DFT results

1. monoclinic cobalt vanadium oxide Co2V4O13 (space group C2/m, no. 12): PBE+U largest on-site spin moment 2.670 μB
2. monoclinic manganese rhodium antimonide MnRhSb6 (space group C2/m, no. 12): DFT-PBEsol density of electronic states g(E) within roughly 0.4 eV on either side of the Fermi level 0.453 states/eV per atom, spin polarization ratio near the Fermi energy -75.94 %, largest on-site spin moment 2.061 μB
3. hexagonal indium gallium telluride InGaTe2 (space group P-6m2, no. 187): PBE+D3(BJ) volumetric mass density 5.617 g/cm³, avg. NN distance rNN 2.694 Å, lattice parameter a 4.198 Å, unit cell dimension c 17.03 Å, average of the 3 shortest interatomic distances from the Te site 2.774 Å
4. cubic aluminium arsenide (space group F-43m, no. 216), in the unit cell of AlP: DFT-r2SCAN (remark: without LO-TO splitting) highest-frequency Γ mode without LO–TO splitting 404 1/cm; vs expt.: unstrained AlAs (zinc blende, F-43m): highest zone-centre phonon = 363 cm⁻¹ (Raman)
5. rhombohedral lanthanum orthoferrite (space group R3m, no. 160): DFT-PBE volumetric mass density 6.496 g/cm³, avg. NN distance rNN 2.035 Å, lattice parameter a 5.570 Å, unit cell dimension c 6.930 Å, average of the 3 shortest interatomic distances from the La site 2.482 Å; vs expt.: LaFeO3 (perovskite, Pnma): density = 6.631 g/cm³ (from unit-cell volume)
6. orthorhombic Ba-Sn compound Ba2Sn (space group Pnma, no. 62), ε_[001] = +1.5%, uniaxial: DFT-PBE (remark: doubtful: the gap is so narrow that the bands may be crossed or inverted) calculated minimum direct energy gap 0.018 eV
7. orthorhombic magnesium cadmium mercury selenide MgCd2HgSe4 (space group Pmm2, no. 25): MACE-MPA-0 (machine-learned potential) (remark: without LO-TO splitting) highest-frequency Γ mode without LO–TO splitting 254 1/cm
8. cubic CaZrO3 (space group Pm-3m), started as Pm-3m: rigid-ion Morse (force field) V/N 14.0 Å^3/atom; vs expt.: volume = 12.99 Å³/atom (diffraction)
9. monoclinic Ge2Sn3SiN8 (space group Pm, no. 6), (100) biaxial strain, ε = +0.75%: DFT-r2SCAN maximum first-shell bond length around nitrogen 2.089 Å, strain component in the direction normal to (100) -0.705 %
10. trigonal Pb2CdSeTe2 (space group P3m1, no. 156), P = 3 GPa: DFT-PBE bulk elastic modulus 57 GPa
11. monoclinic scandium indium nitride Sc3InN4 (space group P2_1/m, no. 11): DFT-PBE V/N 11.9 Å^3/atom
12. TaNiGe2Si2 (space group F222), on the lattice of VNiGe2Si2: DFT (LDA) calculated energy gap 0.00 eV
13. rhombohedral bismuth ruthenium oxide BiRuO3 (space group R3c, no. 161), shear strain of +6.75% between the [0001] and [1-100] directions: DFT-r2SCAN avg. NN distance rNN 2.104 Å, smallest first-neighbour distance of ruthenium 2.020 Å, maximum first-shell bond length around ruthenium 2.117 Å
14. monoclinic Mn-Ni-Cu-Al compound Mn3NiCu2Al6 (space group P2/m, no. 10), P = 4.5 GPa: DFT-PBE lattice parameter a 7.076 Å, length of lattice vector b 2.777 Å, unit cell dimension c 8.346 Å, volumetric mass density 5.644 g/cm³, avg. NN distance rNN 2.529 Å, smallest first-neighbour distance of copper 2.553 Å
15. monoclinic Co-Pd-Ni compound CoPdNi2 (space group C2/m, no. 12), [100] axis strained by +2%, remaining dimensions unchanged: DFT-PBE total magnetic moment per atom 0.87 μB per atom
16. orthorhombic CuGaSeTe (space group I2_12_12_1, no. 24), (001) biaxial strain, ε = +3%: PET-MAD-S 1.6 (machine-learned potential) minimum optical phonon frequency ω_min at the Γ point (imaginary modes negative) 56.73 1/cm